DFT results

Experiment gives SrFeO3 (Pm-3m) a highest zone-centre phonon of 559 cm⁻¹ (cubic perovskite, 300 K, far-infrared ellipsometry). Within PET-OMat-S (machine-learned potential), cubic perovskite SrFeO3 (space group Pm-3m) (remark: without LO-TO splitting) is found to have a maximum zone-center phonon frequency (no LO-TO splitting) of 522 1/cm.

Au₂CuSbS₄ (space group I4̄2m, tetragonal) (at the lattice parameters of Ag₂CuSbS₄) was studied in PET-OMAD-S (machine-learned potential) (remark: without LO-TO splitting), where its maximum zone-center phonon frequency (no LO-TO splitting) equals 283 1/cm.

Within Stillinger-Weber (force field), Cd₃ZnSeTe₃ (space group R3m, rhombohedral) (-0.75% biaxial strain parallel to (101̄0)) (remark: without LO-TO splitting) is found to have a maximum zone-center phonon frequency (no LO-TO splitting) of 289 1/cm.

Xe (space group P6₃/mmc, hexagonal) (under an applied pressure of 4.5 GPa) was studied in vdW-DF3-opt1 (remark: without LO-TO splitting), where its maximum zone-center phonon frequency (no LO-TO splitting) equals 104 1/cm.

Within r2SCAN+D3(BJ)-ATM, ordered AlP₀.₅Sb₀.₅ (space group Pmc2₁, orthorhombic) (ε = +2.4% along [001], all other strain components zero) (remark: without LO-TO splitting) is found to have a maximum zone-center phonon frequency (no LO-TO splitting) of 407 1/cm.

Within DFT (r2SCAN), Y2TeSeF2 (space group C2/m) (-0.5% biaxial strain in the (010) plane) (remark: without LO-TO splitting) is found to have a maximum zone-center phonon frequency (no LO-TO splitting) of 435 1/cm.

Hg₂Zn₄TeSSe₄ (space group C2, monoclinic) (+3.6% shear, axes [100] and [010]) was studied in DFT (PBEsol) (remark: without LO-TO splitting), where its maximum zone-center phonon frequency (no LO-TO splitting) equals 292 1/cm.

MgZnSSe (space group P4̄m2, tetragonal) (+2% biaxial strain parallel to (001)) was studied in DFT (r2SCAN) (remark: without LO-TO splitting), where its maximum zone-center phonon frequency (no LO-TO splitting) equals 370 1/cm.

Within SevenNet-0 (machine-learned potential), TaNbRu₄Co₂ (space group I4/mmm, tetragonal) (remark: without LO-TO splitting) is found to have a maximum zone-center phonon frequency (no LO-TO splitting) of 211 1/cm.

Within rVV10, HfZrSnTe₆ (space group P312, trigonal) (remark: without LO-TO splitting) is found to have a maximum zone-center phonon frequency (no LO-TO splitting) of 175 1/cm.

Within hybrid DFT (HSE06), Cu3Au-type TiIr₃ (-2% biaxial strain parallel to (111)) (remark: without LO-TO splitting) is found to have a maximum zone-center phonon frequency (no LO-TO splitting) of 240 1/cm.

When unstrained SiS2 (bulk chain structure of edge-sharing tetrahedra, Ibam) is measured, the highest zone-centre phonon is 630 cm⁻¹ (Raman). orthorhombic SiS₂ (space group Ibam, orthorhombic) (-1% [100] uniaxial strain) was studied in rev-vdW-DF2 (remark: without LO-TO splitting), where its maximum zone-center phonon frequency (no LO-TO splitting) equals 600 1/cm.

VIr₂Zn (space group P4/mmm, tetragonal) (under an applied pressure of 2 GPa) was studied in DFT (r2SCAN) (remark: without LO-TO splitting), where its maximum zone-center phonon frequency (no LO-TO splitting) equals 303 1/cm.

Zn₄Sn₃GeN₈ (space group P1, triclinic) (under an applied pressure of 5 GPa) was studied in PET-OMat-S+D3(BJ) (machine-learned potential) (remark: without LO-TO splitting), where its maximum zone-center phonon frequency (no LO-TO splitting) equals 707 1/cm.

Within CHGNet 0.3.0 (machine-learned potential), NbSi₂ (space group Cmcm, orthorhombic) (remark: without LO-TO splitting) is found to have a maximum zone-center phonon frequency (no LO-TO splitting) of 387 1/cm.

TiRhCu (space group C2/c, monoclinic) (under biaxial strain of +4.5% in the (010) plane, other dimensions fixed) was studied in hybrid DFT (HSE06) (remark: without LO-TO splitting), where its maximum zone-center phonon frequency (no LO-TO splitting) equals 238 1/cm.

Within DFT (PBEsol), Ga₂Al₃P₃As₂ (space group R3m, rhombohedral) (under biaxial strain of +1% in the (0001) plane, other dimensions fixed) (remark: without LO-TO splitting) is found to have a maximum zone-center phonon frequency (no LO-TO splitting) of 438 1/cm.

TiMn₂Ga (space group Fm3̄m, cubic) (+1.2% biaxial strain parallel to (001)) was studied in MACE-MPA-0 (machine-learned potential) (remark: without LO-TO splitting), where its maximum zone-center phonon frequency (no LO-TO splitting) equals 242 1/cm.

Within rVV10, Te₄Sb₃AsSe₂ (space group Cm, monoclinic) (remark: without LO-TO splitting) is found to have a maximum zone-center phonon frequency (no LO-TO splitting) of 177 1/cm.

Within hybrid DFT (HSE06), VPt₃ (space group Pm3̄m, cubic) (+2% [111] uniaxial strain) (remark: without LO-TO splitting) is found to have a maximum zone-center phonon frequency (no LO-TO splitting) of 203 1/cm.

Cs₂MgSiTe₄ (space group I4̄2m, tetragonal) was studied in PET-OMat-S (machine-learned potential) (remark: without LO-TO splitting), where its maximum zone-center phonon frequency (no LO-TO splitting) equals 345 1/cm.

CsRb₂InBr₄ (space group P2/m, monoclinic) (+1.2% [010] uniaxial strain) was studied in DFT (PBEsol) (remark: without LO-TO splitting), where its maximum zone-center phonon frequency (no LO-TO splitting) equals 101 1/cm.

La₂RhGe (space group Amm2, orthorhombic) was studied in HISS (remark: without LO-TO splitting), where its maximum zone-center phonon frequency (no LO-TO splitting) equals 178 1/cm.

InTi₂C (space group R3m, rhombohedral) was studied in hybrid DFT (HSE06) (remark: without LO-TO splitting), where its maximum zone-center phonon frequency (no LO-TO splitting) equals 651 1/cm.

CsTlTiCl₅Br (space group Imm2, orthorhombic) was studied in hybrid DFT (HSE06) (remark: without LO-TO splitting), where its maximum zone-center phonon frequency (no LO-TO splitting) equals 332 1/cm.

Within DFT (r2SCAN), HfAuMg2 (space group F-43m) (remark: without LO-TO splitting) is found to have a maximum zone-center phonon frequency (no LO-TO splitting) of 292 1/cm.

H₃OCl (space group R3m, rhombohedral) was studied in HSE06+D3 (remark: without LO-TO splitting), where its maximum zone-center phonon frequency (no LO-TO splitting) equals 3047 1/cm.

K₅AuO₂Te (space group P4/mmm, tetragonal) was studied in MACE-MPA-0+D3(BJ) (machine-learned potential) (remark: without LO-TO splitting), where its maximum zone-center phonon frequency (no LO-TO splitting) equals 574 1/cm.

MgAu₂SiSe₄ (space group Pmn2₁, orthorhombic) was studied in DFT (PBEsol) (remark: without LO-TO splitting), where its maximum zone-center phonon frequency (no LO-TO splitting) equals 420 1/cm.

YPd₂In (space group P6₃/mmc, hexagonal) (under an applied pressure of 9 GPa) was studied in hybrid DFT (HSE06) (remark: without LO-TO splitting), where its maximum zone-center phonon frequency (no LO-TO splitting) equals 200 1/cm.

Within EAM (force field), Mo₂Al (space group I4/mmm, tetragonal) (remark: doubtful: it relaxed to a cell whose proportions differ from the given one's by over 8%; without LO-TO splitting) is found to have a maximum zone-center phonon frequency (no LO-TO splitting) of 278 1/cm.

Within DFT (r2SCAN), ordered Ga₂Te₁.₅Se₁.₅ (space group P1, triclinic) (under an applied pressure of 4 GPa) (remark: without LO-TO splitting) is found to have a maximum zone-center phonon frequency (no LO-TO splitting) of 287 1/cm.